DFT results

r2SCAN meta-GGA gives Mg$_{16}$Cr$_{7}$SbN$_{24}$ (Pm) (remark: the magnetic order is undecided) a site magnetic moment (max.) of 0.92 μB and a magnetization of 0.14 T. r2SCAN meta-GGA gives Mn4FeGa (Cm) a site magnetic moment (max.) of 3.57 μB, a magnetization of 0.00 T, a magnitude of the spin polarisation P at the Fermi energy of 0.00 % and an energy of the lowest non-ferromagnetic order relative to the ferromagnetic state of -124 meV per magnetic atom. r2SCAN+U gives Dy$_{2}$FeN$_{3}$ (Immm) (remark: 4f moments left out) a site magnetic moment (max.) of 2.47 μB, a magnetization of 0.00 T and an energy of the lowest non-ferromagnetic order relative to the ferromagnetic state of -149 meV per magnetic atom. r2SCAN+rVV10 predicts that Hf2TaMn3 (Pbcm) (remark: the magnetic order is undecided) has a site magnetic moment (max.) of 2.92 μB, a magnetization of 0.00 T and a magnitude of the spin polarisation P at the Fermi energy of 0.00 %. r2SCAN meta-GGA gives Cs$_{8}$Cd$_{7}$FeIn$_{8}$F$_{48}$ (Cm) (remark: the magnetic order is undecided) a site magnetic moment (max.) of 3.39 μB, a magnetization of 0.04 T and an energy of the lowest non-ferromagnetic order relative to the ferromagnetic state of 0.0 meV per magnetic atom. r2SCAN+rVV10 predicts that CaPrCrO$_{4}$ (Cmc2$_{1}$) (remark: 4f moments left out) has a site magnetic moment (max.) of 2.25 μB, a magnetization of 0.00 T and an energy of the lowest non-ferromagnetic order relative to the ferromagnetic state of -112 meV per magnetic atom. r2SCAN meta-GGA predicts that Ba$_{3}$NiO$_{5}$ (I4/mcm) has a site magnetic moment (max.) of 1.93 μB, a magnetization of 0.30 T, a magnitude of the spin polarisation P at the Fermi energy of 100 % and an energy of the lowest non-ferromagnetic order relative to the ferromagnetic state of 7 meV per magnetic atom. DFT (PBEsol) predicts that Ti$_{3}$Cu$_{4}$ (I4/mmm) (remark: the magnetic order is undecided) has a site magnetic moment (max.) of 0.24 μB, a magnetization of 0.00 T, a magnitude of the spin polarisation P at the Fermi energy of 0.00 % and an energy of the lowest non-ferromagnetic order relative to the ferromagnetic state of -1 meV per magnetic atom. As measured, Ti3Cu4 (I4/mmm) has an ordered moment of 0.17 μB (single crystal, for Ti, 5 K, single-crystal neutron diffraction). r2SCAN+U gives SrY$_{7}$Cr$_{8}$Te$_{8}$O$_{48}$ (P$\bar{1}$) (remark: the magnetic order is undecided) a site magnetic moment (max.) of 2.41 μB, a magnetization of 0.14 T, a magnitude of the spin polarisation P at the Fermi energy of 100 % and an energy of the lowest non-ferromagnetic order relative to the ferromagnetic state of -3 meV per magnetic atom. r2SCAN meta-GGA gives TiVI$_{6}$ (P$\bar{3}$1m) a site magnetic moment (max.) of 2.37 μB, a magnetization of 0.00 T and an energy of the lowest non-ferromagnetic order relative to the ferromagnetic state of -38 meV per magnetic atom. r2SCAN meta-GGA predicts that HoGa (Cmcm) (remark: 4f moments left out) has a site magnetic moment (max.) of 0.08 μB, a magnetization of 0.06 T, a magnitude of the spin polarisation P at the Fermi energy of 37 % and an energy of the lowest non-ferromagnetic order relative to the ferromagnetic state of 8 meV per magnetic atom. Experiment gives it an ordered moment of 8.8 μB (CrB type, for Ho, 3 K, neutron powder diffraction). r2SCAN meta-GGA gives MnCo$_{5}$ (P$\bar{6}$2m) a site magnetic moment (max.) of 3.39 μB, a magnetization of 2.16 T, a magnitude of the spin polarisation P at the Fermi energy of 60 % and an energy of the lowest non-ferromagnetic order relative to the ferromagnetic state of 35 meV per magnetic atom. r2SCAN meta-GGA predicts that Bi7Ru16TaO48 (P-31m) has a site magnetic moment (max.) of 1.33 μB, a magnetization of 0.00 T and an energy of the lowest non-ferromagnetic order relative to the ferromagnetic state of -65 meV per magnetic atom. DFT (PBEsol) gives full-Heusler Mn$_{2}$VGe a site magnetic moment (max.) of 0.62 μB, a magnetization of 0.23 T and a magnitude of the spin polarisation P at the Fermi energy of 69 %. r2SCAN meta-GGA gives BaCrReO$_{6}$ (P312) a site magnetic moment (max.) of 2.31 μB, a magnetization of 0.00 T and an energy of the lowest non-ferromagnetic order relative to the ferromagnetic state of -6 meV per magnetic atom. r2SCAN+U gives Ba$_{3}$NiO$_{4}$ (R$\bar{3}$) a site magnetic moment (max.) of 1.47 μB, a magnetization of 0.00 T and an energy of the lowest non-ferromagnetic order relative to the ferromagnetic state of -1 meV per magnetic atom. HSE06 hybrid DFT gives La7Ta8VO8N16 (P1) (remark: the magnetic order is undecided) a site magnetic moment (max.) of 1.49 μB, a magnetization of 0.04 T and an energy of the lowest non-ferromagnetic order relative to the ferromagnetic state of 0.0 meV per magnetic atom. r2SCAN meta-GGA gives CoTiO3 (R3c) a site magnetic moment (max.) of 2.49 μB, a magnetization of 0.00 T and an energy of the lowest non-ferromagnetic order relative to the ferromagnetic state of -15 meV per magnetic atom. As measured, CoTiO3 (R-3) has an ordered moment of 3.08 μB (for Co, at 1.5 K, by neutron diffraction, on a powder). r2SCAN meta-GGA predicts that FeAlSi (I4mm) (remark: the magnetic order is undecided) has a site magnetic moment (max.) of 1.31 μB, a magnetization of 0.00 T, a magnitude of the spin polarisation P at the Fermi energy of 0.00 % and an energy of the lowest non-ferromagnetic order relative to the ferromagnetic state of -4 meV per magnetic atom. r2SCAN meta-GGA predicts that Mn$_{2}$GaB$_{2}$ (Cmmm) has a site magnetic moment (max.) of 2.81 μB, a magnetization of 0.00 T, a magnitude of the spin polarisation P at the Fermi energy of 0.00 % and an energy of the lowest non-ferromagnetic order relative to the ferromagnetic state of -123 meV per magnetic atom. r2SCAN+U+rVV10 predicts that Li$_{4}$Fe$_{3}$GaO$_{8}$ (P$\bar{4}$m2) has a site magnetic moment (max.) of 3.95 μB, a magnetization of 0.00 T and an energy of the lowest non-ferromagnetic order relative to the ferromagnetic state of -185 meV per magnetic atom. r2SCAN meta-GGA gives Mn5Ga2Si (C2/m) a site magnetic moment (max.) of 3.61 μB, a magnetization of 0.78 T, a magnitude of the spin polarisation P at the Fermi energy of 52 % and an energy of the lowest non-ferromagnetic order relative to the ferromagnetic state of -95 meV per magnetic atom. r2SCAN meta-GGA gives TiPtGa (P6$_{3}$/mmc) a site magnetic moment (max.) of 0.42 μB, a magnetization of 0.00 T, a magnitude of the spin polarisation P at the Fermi energy of 0.00 % and an energy of the lowest non-ferromagnetic order relative to the ferromagnetic state of -5 meV per magnetic atom. r2SCAN+U predicts that Ca$_{4}$Fe$_{3}$CrO$_{10}$ (P2$_{1}$/c) has a site magnetic moment (max.) of 3.92 μB, a magnetization of 0.00 T and an energy of the lowest non-ferromagnetic order relative to the ferromagnetic state of -123 meV per magnetic atom. r2SCAN meta-GGA predicts that Ba$_{8}$NiNb$_{7}$O$_{28}$ (Cm) (remark: the magnetic order is undecided) has a site magnetic moment (max.) of 2.09 μB, a magnetization of 0.07 T and an energy of the lowest non-ferromagnetic order relative to the ferromagnetic state of 0.0 meV per magnetic atom. r2SCAN meta-GGA predicts that V$_{6}$O$_{13}$ (C2/m) (remark: the magnetic order is undecided) has a site magnetic moment (max.) of 0.75 μB, a magnetization of 0.22 T, a magnitude of the spin polarisation P at the Fermi energy of 100 % and an energy of the lowest non-ferromagnetic order relative to the ferromagnetic state of 1 meV per magnetic atom. r2SCAN meta-GGA gives CsVTe$_{2}$ (C2/c) (remark: the magnetic order is undecided) a site magnetic moment (max.) of 1.98 μB, a magnetization of 0.14 T and an energy of the lowest non-ferromagnetic order relative to the ferromagnetic state of 1 meV per magnetic atom. r2SCAN meta-GGA predicts that SrFeIrO$_{6}$ (P312) has a site magnetic moment (max.) of 2.16 μB and a magnetization of 0.00 T. r2SCAN meta-GGA gives Y3MnB7 (Cmcm) a site magnetic moment (max.) of 1.68 μB, a magnetization of 0.00 T, a magnitude of the spin polarisation P at the Fermi energy of 0.00 % and an energy of the lowest non-ferromagnetic order relative to the ferromagnetic state of -7 meV per magnetic atom. r2SCAN meta-GGA gives ZrTi3Ge2 (I4mm) a site magnetic moment (max.) of 0.72 μB, a magnetization of 0.00 T, a magnitude of the spin polarisation P at the Fermi energy of 0.00 % and an energy of the lowest non-ferromagnetic order relative to the ferromagnetic state of -9 meV per magnetic atom. r2SCAN meta-GGA predicts that Ba$_{2}$Ti$_{2}$O$_{5}$ (P4/mmm) has a site magnetic moment (max.) of 0.32 μB, a magnetization of 0.00 T, a magnitude of the spin polarisation P at the Fermi energy of 0.00 % and an energy of the lowest non-ferromagnetic order relative to the ferromagnetic state of -14 meV per magnetic atom. r2SCAN+U predicts that Sr2Mn(PO4)(P2O7) (P21/c) (remark: the magnetic order is undecided) has a site magnetic moment (max.) of 3.38 μB, a magnetization of 0.22 T and an energy of the lowest non-ferromagnetic order relative to the ferromagnetic state of -1 meV per magnetic atom.